Simulation summary

L12 LuPt3 (Pm-3m) / DFT-PBEsol / volume: 16.3 Å³ per atom; vs experiment: volume 16.33 Å³/atom (diffraction)